First-principles data

rocksalt LaTe
functional: LAK
elastic constant C33: 127 GPa
elastic constant C44: 8.9 GPa
elastic constant C66: 8.9 GPa

ZnWO4 (P2/c)
functional: DFT-PBE
isotropic shear modulus: 40.0 GPa
isotropic Young's modulus: 109 GPa
isotropic Poisson's ratio: 0.360
elastic constant C11: 208 GPa
elastic constant C12: 82.1 GPa
elastic constant C13: 108 GPa

L12 Cu3Au
functional: revPBE
elastic constant C33: 162 GPa
elastic constant C44: 61.1 GPa
elastic constant C66: 61.1 GPa
observed: C44 68 GPa (L1_2, single crystal, 298 K)

CeRu2Si2 (No. 139)
functional: r2SCAN+D3
spin moment of Ce: 0.81 μB

cryolite (Na3AlF6)
functional: revTPSS
calculated least direct gap: 7.17 eV

monoclinic CuF2
functional: DFT-HSE06
remark: in its own antiferromagnetic order
net moment: 0.0 μB/atom

CsCl-type TlBr (Pm-3m)
functional: BEEF-vdW
TO phonon at Γ: 24.1 cm⁻¹
observed: zone-centre TO phonon 43 cm⁻¹ (infrared reflectivity oscillator fit)

Cs3Nb2AsSe11 (Cc)
functional: rev-vdW-DF2
volume: 31 Å³/atom
observed: volume 31.08 Å³/atom (diffraction)

perovskite GdScO3
functional: DFT-r2SCAN
calculated band gap: 4.5 eV

Rb2Cu2TiS4 (P42/mcm)
functional: rVV10
calculated least direct gap: 1.80 eV

Cs (Fm-3m)
functional: revTPSS
volume: 120 Å³/atom
observed: Cs (Im-3m): volume 110.45 Å³/atom (5 K, diffraction)

α-Sr3(PO4)2 (No. 166)
functional: AM05
bulk modulus: 87 GPa
observed: bulk modulus 89.5 GPa (powder, room-temperature synchrotron XRD in multianvil press to 20 GPa)